First-principles data

- AgPt4Zn3 in I4/mmm, on the lattice of MgPt4Zn3: DFT-PBEsol density of electronic states g(E) within roughly 0.2 eV on either side of the Fermi level 0.261 states/eV per atom
- Ga₄BPAs₄ in Imm2: PBE0 calculated band gap E_g 1.62 eV
- Y3Sc3AsSe5 in Cm: DFT-HSE06 V/N 22.1 Å3/atom
- ε-Cu3Sn in Pmmn: MS-PBEl calculated band gap E_g 0.00 eV; vs experiment: Cu3Sn (Cmcm): band gap = 0 eV (metallic, no gap)